Simulation summary

We ran PBE0 on ordered Sn2PbS0.5Te2.5 (No. 156) (+1.5% [11-20] uniaxial strain) (remark: doubtful: the cells may differ in a second way, such as a distortion that only some of them made, so their differences needn't come from the stated change) and found that its computed band gap is 1.12 eV.
We ran LDA on SnZnSeTe (No. 160) (remark: doubtful: the gap is so narrow that the bands may be crossed or inverted) and found that its computed band gap is 0.02 eV.
We ran r2SCAN+SOC on Ba3Mg6Pt3Ag2Au (No. 42) and found that its computed band gap is 0.00 eV.
When lead metavanadate (No. 162) (keeping the CaV2O6 lattice) is calculated with PBEsol, the computed band gap is 0.00 eV. As measured, unstrained PbV2O6 (Pnma) has a band gap of 2.6 eV.
When ordered Hf0.5Zr0.25Ti0.25O2 (No. 12) (+1% (001) biaxial strain) is calculated with HSE06, the computed band gap is 4.12 eV.
We ran HSEsol+SOC on Na5PO4Te (No. 129) (keeping the Ag5PO4Te lattice) and found that its computed band gap is 4.13 eV.
When KScIn2Br6 (No. 146) (at 6 GPa) is calculated with GW (G₀W₀@PBEsol), the computed band gap is 3.80 eV.
When SrLa2SnO6 (R3) (R3 order with 71% unlike pairs) is calculated with MS2 (remark: doubtful: a label or description may not fit the structure that was computed), the computed band gap is 3.87 eV.
We ran HSE06+D3(BJ) on SnMo3S6Te2 (No. 156) and found that its computed band gap is 0.00 eV.
When carbon disulfide (No. 205) (at 1.5 GPa) is calculated with HSE06+D3(BJ), the computed band gap is 3.78 eV.
When Cs3H2F (No. 63) is calculated with HSE06, the computed band gap is 3.67 eV.
When VZn3 (P63/mmc) is calculated with LDA, the computed band gap is 0.00 eV.